- HfSiO4 (I41/amd), +1.5% uniaxial strain along [001], other dimensions held: r²SCAN (remark: without LO-TO splitting) maximum zone-center phonon frequency (no LO-TO splitting) 1000 cm^-1; vs lab value: unstrained HfSiO4 (I41/amd): highest zone-centre phonon 1018 cm⁻¹ (Raman spectroscopy)
- VTaN (P31m, trigonal): GGA-PBEsol (remark: without LO-TO splitting) maximum zone-center phonon frequency (no LO-TO splitting) 636 cm^-1
- Mo2WSe6 (Cm): GFN1-xTB (tight binding) (remark: doubtful: it relaxed to a cell whose proportions differ from the given one's by over 8%; without LO-TO splitting) maximum zone-center phonon frequency (no LO-TO splitting) 301 cm^-1
- TiMoAuAl (Pmmm): SevenNet-0 (machine-learned potential) (remark: without LO-TO splitting) maximum zone-center phonon frequency (no LO-TO splitting) 280 cm^-1
- Sr3BaH4As4 (Imm2, orthorhombic): GGA-PBEsol (remark: without LO-TO splitting) maximum zone-center phonon frequency (no LO-TO splitting) 2239 cm^-1
- Bi4MgO8 (P-1, triclinic), (001)-plane biaxial strain: +2%, cell clamped out of plane: r²SCAN (remark: without LO-TO splitting) maximum zone-center phonon frequency (no LO-TO splitting) 543 cm^-1
- Ca3BPO3 (P63/mmc): GGA-PBEsol (remark: without LO-TO splitting) maximum zone-center phonon frequency (no LO-TO splitting) 1295 cm^-1
- Sn2HfS2Se4 (P3m1, trigonal): rVV10 (remark: without LO-TO splitting) maximum zone-center phonon frequency (no LO-TO splitting) 302 cm^-1
- AlGa3As2Sb2 (R3m, rhombohedral), -2% uniaxial deformation along [1-100]: MACE-MPA-0 (machine-learned potential) (remark: without LO-TO splitting) maximum zone-center phonon frequency (no LO-TO splitting) 338 cm^-1
- Pd2AgAl (P4/mmm): PET-OMAD-S (machine-learned potential) (remark: without LO-TO splitting) maximum zone-center phonon frequency (no LO-TO splitting) 322 cm^-1
- CaSrO2 (R-3m, rhombohedral): PET-OMat-S+D3(BJ) (machine-learned potential) (remark: without LO-TO splitting) maximum zone-center phonon frequency (no LO-TO splitting) 445 cm^-1
- AlB2PAs2 (Imm2, orthorhombic), +1.2% uniaxial deformation along [010]: GGA-PBEsol (remark: without LO-TO splitting) maximum zone-center phonon frequency (no LO-TO splitting) 694 cm^-1